UPdSi (Pnma)
functional: DFT (PBE)
volume per atom: 18.6 A^3/atom

MnInSn (P4/nmm)
functional: r2SCAN meta-GGA
E_form: -0.05 eV per atom

CeRu6B4 (P-6)
functional: r2SCAN meta-GGA
volume per atom: 12.3 A^3/atom

Li2GeWO6 (R3)
functional: r2SCAN meta-GGA
incompressibility: 98 GPa

NaLi2Sb (Fm-3m)
functional: r2SCANh
E_form: -0.72 eV per atom

Mo2TeBr5 (C2/m)
functional: HSE06 hybrid DFT
theoretical electronic band gap: 2.11 eV

CoAuSe2Br4 (P21)
functional: r2SCAN+rVV10
volumetric mass density: 6.12 g/cm3
formation energy with respect to competing phases: 90 meV per atom
cohesive energy (E_coh): 2.76 eV per atom

RuSi2P4 (P1)
functional: r2SCAN meta-GGA
volumetric mass density: 4.09 g/cm3
cohesive energy (E_coh): 4.61 eV per atom

MgFeCo2 (Fm-3m)
functional: r2SCAN meta-GGA
net magnetic moment μ: 1.34 Bohr magnetons per atom

BaFe2Si2O8 (P31m)
functional: r2SCAN+U
volume per atom: 15.5 A^3/atom

cadmium hexafluorozirconate (CdZrF6) (Fm-3m)
functional: HSE06 hybrid DFT
volume per atom: 19.1 A^3/atom

lithium metaborate dihydrate (LiH4BO4) (C2)
functional: r2SCAN+rVV10
volumetric mass density: 1.89 g/cm3
formation energy with respect to competing phases: 24 meV per atom
cohesive energy (E_coh): 4.54 eV per atom
expt.: LiH4BO4 (Pbca): density 1.79 g/cm³

KNa2Cu3P2 (R-3m)
functional: HSEsol
net magnetic moment μ: 0.00 Bohr magnetons per atom

V8O7F2 (P-3m1)
functional: r2SCAN+U+rVV10
volume per atom: 10.3 A^3/atom

VTc2Ge (Fm-3m)
functional: r2SCAN meta-GGA
volumetric mass density: 9.69 g/cm3
formation energy with respect to competing phases: -57 meV per atom
cohesive energy (E_coh): 5.64 eV per atom
total density of states (TDOS) at EF: 0.47 per eV per atom

Pb3HgS4 (Amm2)
functional: r2SCAN meta-GGA
net magnetic moment μ: 0.00 Bohr magnetons per atom

Tl2Cu9S8 (Cm)
functional: the learned potential PET-MAD, at its own relaxed structure and not DFT's
MLIP-relaxed volume: 18.28 A^3/atom
formation energy from a machine learning potential at its own optimized geometries: -0.241 eV per atom
energy relative to competing phases from a machine-learning potential at its own optimized geometries: 67 meV per atom

MgCu2 (Fd-3m)
functional: r2SCAN meta-GGA
volumetric mass density: 5.97 g/cm3
formation energy with respect to competing phases: -56 meV per atom
cohesive energy (E_coh): 3.29 eV per atom
total density of states (TDOS) at EF: 0.39 per eV per atom
expt.: density 5.76 g/cm³ (single crystal, 298 K)

Cs2LiVS4 (Fddd)
functional: r2SCAN meta-GGA
volume per atom: 31.2 A^3/atom
expt.: volume 29.98 Å³/atom (diffraction)

Mg2Al2Se3S2 (P-3m1)
functional: r2SCAN+rVV10
theoretical electronic band gap: 2.03 eV

aravaipaite (Pb3AlF9·H2O) (P-1)
functional: G0W0@r2SCAN (with r2SCAN's spin-orbit coupling added)
theoretical lowest direct G₀W₀ quasiparticle gap including SOC: 7.39 eV
theoretical difference between the direct and fundamental band gaps (G0W0+SOC): 0.01 eV

SrRh2P2 (I4/mmm)
functional: r2SCAN meta-GGA
volumetric mass density: 6.39 g/cm3
formation energy with respect to competing phases: 50 meV per atom
cohesive energy (E_coh): 4.94 eV per atom
total density of states (TDOS) at EF: 0.58 per eV per atom

RhOF3 (P42/mnm)
functional: r2SCAN+rVV10
maximum local moment m_max: 0.40 Bohr magnetons
saturation magnetic polarisation Js: 0.00 T
energy by which FM order is favored over the best competing order: -27.8 meV per magnetic atom

LiBC4N4 (P-43m)
functional: HSE06 hybrid DFT
theoretical electronic band gap: 8.09 eV